Computed values

r²SCAN+rVV10 gives rhombohedral CaPb2I6 (R-3m, No. 166) a volume of 41.7 Å³ per atom.
r²SCAN predicts that orthorhombic EuIrGe2 (Cmcm, No. 63) has a volume of 20.5 Å³ per atom.
r²SCAN gives Heusler DyAu2In a volume of 20.8 Å³ per atom. Measurements on it find a volume of 20.40 Å³/atom (diffraction).
r²SCAN gives tetragonal TiNiCu (I4mm, No. 107) a volume of 12.6 Å³ per atom.
r²SCAN predicts that trigonal HfZr3N2 (P-3m1, No. 164) has a volume of 16.1 Å³ per atom.
r²SCAN predicts that monoclinic Fe3Co7 (C2/m, No. 12) has a volume of 11.2 Å³ per atom.
r²SCAN+rVV10 predicts that Pd3IrSe8 (R-3m) has a volume of 21.6 Å³ per atom.
r²SCAN gives monoclinic Ag7In2Ga2 (C2/m, No. 12) a volume of 18.7 Å³ per atom.
r²SCAN gives orthorhombic Mn2FeGa3 (Cmce, No. 64) a volume of 13.7 Å³ per atom.
r²SCAN+rVV10 predicts that triclinic C14H12CuN6O2S2 (P-1, No. 2) has a volume of 11.1 Å³ per atom. Experimentally, it has a volume of 11.76 Å³/atom (296 K, diffraction).
r²SCAN predicts that hexagonal ZrNi6Si4 (P-6m2, No. 187) has a volume of 12.0 Å³ per atom.
r²SCAN predicts that tetragonal ScVCu4Zn2 (P4/mmm, No. 123) has a volume of 13.5 Å³ per atom.
r²SCAN gives tetragonal MgIn5Ga (P4/mmm, No. 123) a volume of 24.8 Å³ per atom.
r²SCAN+U gives monoclinic Yb2NiIrO6 (C2/m, No. 12) a volume of 11.4 Å³ per atom.
r²SCAN gives V4WMn3 (P4/mmm) a volume of 13.6 Å³ per atom.
r²SCAN+rVV10 gives orthorhombic C12H12NaO12Tb (C2221, No. 20) a volume of 10.0 Å³ per atom.